DFT results

Cs2TeBr6 [P-3m1] by r2SCAN+rVV10 => net magnetization 0.00 μ_B/atom
BaPt4Au [Cmmm, no. 65] by r2SCAN => net magnetization 0.00 μ_B/atom
GaVMoF6 [R3m, no. 160] by r2SCAN+U => volume per atom 15.7 Å³ per atom
Li2SiO3 [C2/m, no. 12] by r2SCAN0 => volume per atom 7.3 Å³ per atom; vs experiment: Li2SiO3 (Cmc21): volume 9.84 Å³/atom (diffraction)
CsAg3O2 [P-3m1, no. 164] by r2SCAN+rVV10 => volume per atom 23.3 Å³ per atom
CrAs2O7 [C2/c, no. 15] by r2SCAN+U (remark: the magnetic order is undecided) => net magnetization 0.20 μ_B/atom
FeGeF8 [C2/m, no. 12] by r2SCAN+U => volume per atom 13.4 Å³ per atom
SrNi2GeP [P4/nmm, no. 129] by PBEsol => net magnetization 0.00 μ_B/atom
Ba2Pt3O4Cl2 [I4/mmm, no. 139] by PBE => volume per atom 22.4 Å³ per atom
AgBiS2 [P3121] by r2SCAN => density ρ 6.79 g/cm³, E_compound − E_competing phases -2 meV atom⁻¹, cohesive energy Ec 3.09 eV atom⁻¹; vs experiment: AgBiS2 (matildite, P-3m1): density 6.99 g/cm³ (calculated from cell, X-ray)
PbPtF6 [R-3, no. 148], gap: HSE06 by the Bethe-Salpeter equation (on r2SCAN's bands, from HSE06's gap) => first bright exciton energy (based on the HSE06 gap) 3.76 eV
RbSc(CN2)2 [R-3m, no. 166] by r2SCAN => volume per atom 14.6 Å³ per atom